compound & space group & case & theory & remark & top zone-centre optical mode [cm⁻¹] & measured \\
\hline
cubic Cs$_{2}$GeH$_{6}$ & Fm-3m & - & LDA & without LO-TO splitting & 1717 & - \\
Be2C & Fm-3m & at 15 GPa & PBEsol & without LO-TO splitting & 768 & - \\
LiF & - & - & PET-OMAD-S (machine-learned potential) & without LO-TO splitting & 288 & highest zone-centre phonon 305.2 cm⁻¹ \\
tetragonal HfMoSi$_{4}$ & P4/mmm & - & MACE-MPA-0 (machine-learned potential) & without LO-TO splitting & 376 & - \\
B1 TiC & - & under +2.25% shear between [110] and [001] & MACE-MPA-0 (machine-learned potential) & without LO-TO splitting & 461 & - \\
scheelite-type NaO$_{4}$Re & - & - & PBEsol & without LO-TO splitting & 975 & - \\
cubic TiMo & Pm-3m & - & PBEsol & without LO-TO splitting & 247 & - \\
HfVWC2 & R3m & - & PET-OMat-S (machine-learned potential) & without LO-TO splitting & 655 & - \\